First-principles data

compound & space group & case & functional & volume [Å³ per atom] & observed \\
\hline
Cu1 F4 Tl1 & R-3m & - & vdW-DF-cx & 13.2 & - \\
D022 TaGa₃ & - & under biaxial strain of -1% in the (001) plane & PET-OMAD-S (machine-learned potential) & 15.2 & unstrained TaGa3 (I4/mmm): volume 16.05 Å³/atom (diffraction) \\
B3 Ga1 N2 Sb2 & P3m1 & - & rev-vdW-DF2 & 12.7 & - \\
TiNb5C3N3 & Cm & -2.4% biaxial strain in the (010) plane & PET-MAD-S 1.6 (machine-learned potential) & 10.7 & - \\
ordered Ga₀.₇₅Al₀.₂₅N & Pm & under biaxial strain of -0.75% in the (001) plane & PET-MAD-S 1.6 (machine-learned potential) & 11.0 & - \\
B2 C2 Cd3 Ge3 & P-6m2 & P = 1.5 GPa & DFT (r2SCAN) & 15.4 & - \\
Ba3 O9 Ti2 Zr1 & Amm2 & -1% [100] uniaxial strain & PET-MAD-S 1.6 (machine-learned potential) & 13.5 & - \\
B1 zirconium nitride & - & under biaxial strain of -1% in the (001) plane & PET-MAD-S 1.6 (machine-learned potential) & 12.0 & unstrained ZrN (Fm-3m): volume 11.99 Å³/atom (diffraction) \\
RbLaMnO3 & Imm2 & at 2 GPa & DFT (PBE) & 15.7 & - \\
magnesium oxide & F-43m & - & DFT (LDA) & 11.6 & MgO (Fm-3m): volume 9.34 Å³/atom (diffraction) \\
Hf1 Mo1 Te4 & Pmn2₁ & - & rev-vdW-DF2 & 27.6 & - \\
ordered AlAs₀.₅P₀.₅ & P3m1 & - & PET-OMat-S (machine-learned potential) & 22.2 & - \\